We ran AM05 on TiMo3N4 in P-6m2 (remark: doubtful: it includes the strain energy of another functional's geometry) and found that its formation enthalpy is -0.81 eV per atom. When Ca4Si6BC in #146 is calculated with PBE, the formation enthalpy is -0.19 eV per atom. When a nanosheet of PdPtSTe in #160 (1L) is calculated with optB88-vdW, the formation enthalpy is -0.10 eV per atom. We ran PBE+D3(BJ) on ordered ZnS0.5Se0.5 in #160 (remark: doubtful: it includes the strain energy of another functional's geometry) and found that its formation enthalpy is -0.75 eV per atom. We ran PET-OMat-S (machine-learned potential) on SiC in P63/mmc and found that its formation enthalpy is 0.52 eV per atom. Experiment gives SiC (β, F-43m) a formation enthalpy of -65.27 kJ/mol (298.15 K). When In4Ga3BAl2Sb10 in #5 is calculated with PET-OMat-S (machine-learned potential), the formation enthalpy is -0.02 eV per atom. When AuP2I in #51 is calculated with rVV10 (remark: doubtful: it includes the strain energy of another functional's geometry), the formation enthalpy is 0.04 eV per atom. When CdO in #225 is calculated with PBE, the formation enthalpy is -0.99 eV per atom. In experiments on it, the formation enthalpy is -258.4 kJ/mol (298 K, Kubaschewski thermochemical tables).